DFT results

Compound; Symmetry; System; Functional; Result; experiment
Cs₃ClBr₂; P3̄m1, no. 164; -; LDA; lowest Γ-point phonon frequency excluding acoustic modes (imaginary reported as negative) 47.31 cm^-1; -
zirconium monosulfide; P4/nmm, no. 129; +1.6% biaxial strain in the (110) plane; rSCAN; mean atomic volume 18.4 Å³ per atom; unstrained ZrS (P4/nmm): volume 19.88 Å³/atom (diffraction)